DFT results

Task: estimate the HSE06 with spin-orbit coupling result for orthorhombic AlCdSbTe (Pca21).
Answer: computed Eg 1.64 eV

Q: What does HSE06 hybrid DFT give for orthorhombic CdSr2P2 (Cmc21)?
A: The computed Eg is 1.62 eV.

Task: estimate the r2SCAN meta-GGA result for orthorhombic ordered Cd0.75Zn0.25O (Pmn21).
Answer: computed Eg 0.26 eV
Experimentally, Cd0.75Zn0.25O (alloy, Fm-3m) has an optical gap of 2.8 eV.

Q: What does r2SCAN meta-GGA give for tetragonal IrNiMg (P4322)?
A: The computed Eg is 0.00 eV.

Q: What does r2SCAN meta-GGA give for orthorhombic SnZrO4 (Cmmm)?
A: The computed Eg is 2.84 eV.

Task: estimate the HSE06 hybrid DFT result for cubic OsInBa2O6 (Fm-3m).
Answer: computed Eg 2.41 eV

Q: What does r²SCAN+rVV10 give for rhombohedral NdNa3Br6 (R3) (remark: 4f levels left out)?
A: The computed Eg is 4.72 eV.

Task: estimate the HSE06 hybrid DFT result for trigonal GaInSeS (P-3m1).
Answer: computed Eg 1.70 eV